DFT results

## Fe2WMoO8 [P2], -0.8% biaxial strain in the (010) plane
PBE results
N(E) within ~0.4 eV of EF: 0.475 states/eV per atom
spin polarisation near the Fermi level: -99.48 %
highest spin moment of any atom: 3.615 μ_B
strain energy per atom: 1.150 meV per atom
average in-plane stress (tensile positive): -1.898 GPa

## TaMo2Cu2Al6 [Cm], ε_biax = -1.6% in the (001) plane
PBE results
d_max from Mo to its first coordination shell: 2.904 Å
lattice strain Δd/d0 of the (001) planes: 1.619 %

## BaMoP2O8 [C2/m], +1% uniaxial strain along [001]
LDA results
highest spin moment of any atom: 1.548 μ_B
observed: BaMoP2O8 (C2/m): ordered moment = 1.42 μB (for Mo, with a calculated covalent form factor, at 1.5 K, by neutron diffraction, on a powder)

## ordered Mg0.25Cd0.25Zn0.5O [P3m1], at 4 GPa
GW (G0W0@PBE) results
calculated min. direct gap: 1.514 eV

## CuScS2 [I-42d]
PBE results
electron effective mass m*: 1.04 m₀

## TiO2-B, ε_biax = +2.4% in the (001) plane
PBE0 results
calculated min. direct gap: 5.192 eV
observed: unstrained TiO2 (anatase, I41/amd): smallest direct gap = 3.98 eV (experiment quoted from earlier work)

## PbSiO4 [P21]
PBE0 results
calculated energy band gap: 3.14 eV

## ordered Hf0.5Zr0.5N [P4/mmm], ε_biax = +1% in the (001) plane
MS2 results
calculated energy band gap: 0.00 eV

## B1 LiH
r2SCAN results
remark: without LO-TO splitting
highest phonon wavenumber at q = 0 (without LO–TO splitting): 606 cm-1
observed: highest zone-centre phonon = 590.4 cm⁻¹ (zone-centre TO phonon)

## Ba2ZrPbO6 [P4/mmm]
PET-MAD-S 1.6 (machine-learned potential) results
elastic tensor component C44: 76.52 GPa

## ZnSnO3 [C2/m], uniaxially strained by +3% along [001]
PET-OMat-S (machine-learned potential) results
cell volume per atom: 13.0 Å^3/atom

## ScGaAlN3 [I4mm]
PBE results
calculated energy band gap: 0.84 eV